Simulation summary

Crystal	Space group	System	experimental value	Theory	Remark	Result
BiSbSe$_3$	P-1, No. 2	-	-	HSE	doubtful: it includes the strain energy of another functional's geometry	energy relative to the P21/m ordering -7.058 meV/atom
Tl$_2$ZnSnSe$_4$	I-42m, No. 121	-	-	AM05	-	formation energy per atom -0.46 eV atom⁻¹
TiPtS$_4$	I4$_1$md, No. 109	-	-	HSE	doubtful: it includes the strain energy of another functional's geometry	formation energy per atom -0.66 eV atom⁻¹
MnFe$_3$PtNi$_3$	Imm2, No. 44	+0.5% (001) biaxial strain	-	PET-OMat-S (machine-learned potential)	-	strain energy E$_s$ 0.245 meV/atom; mean in-plane stress σ$_∥$ (positive = tensile) 0.651 GPa
CaK$_2$I$_4$	C2/m, No. 12	using the CaTl$_2$I$_4$ cell parameters	-	evGW0@r2SCAN	-	calculated minimum direct band gap 6.155 eV
TiSe2	Pbcn	-	TiSe2 (P-3c1): band gap = 0.15 eV (film, 1 layer, 10 K, ARPES)	r²SCAN	-	calculated minimum direct band gap 0.285 eV
Hf$_2$ZrSnS$_8$	P1, No. 1	-	-	HSE06+D3(BJ)	doubtful: it includes the strain energy of another functional's geometry	energy relative to the P2 ordering -0.444 meV/atom
V$_3$Te$_2$Se$_4$	Cm, No. 8	-	-	rev-vdW-DF2	-	volume per atom 21.2 Å³ per atom
delafossite PdCoO2	R-3m	+2% uniaxial strain along [0001], other dimensions held	-	GGA-PBEsol	-	mean density of states in a window of roughly ±0.2 eV centred on E$_F$ 0.203 states/eV per atom; ⟨v$_F$⟩ 4.338 10⁵ m/s; strain energy E$_s$ 6.593 meV/atom; σ (uniaxial, tension positive) 10.72 GPa
BiTeF	P3m1, No. 156	-	-	HSE06+D3	-	volume per atom 25.9 Å³ per atom
MnAl	Pm-3m	+1% biaxial strain in the (110) plane, other dimensions held	unstrained MnAl (τ, P4/mmm): ordered moment = 1.94 μB (for Mn)	r2SCAN-L	-	mean density of states in a window of roughly ±0.2 eV centred on E$_F$ 1.006 states/eV per atom; ⟨v$_F$⟩ 2.667 10⁵ m/s; electron spin polarization in an energy window around E$_F$ -72.26 %; maximum site-projected spin moment 2.027 Bohr magnetons; strain energy E$_s$ -2.147 meV/atom; mean in-plane stress σ$_∥$ (positive = tensile) 3.175 GPa
LaGaSe2	Cm	-	-	optB88-vdW	-	formation energy per atom -1.51 eV atom⁻¹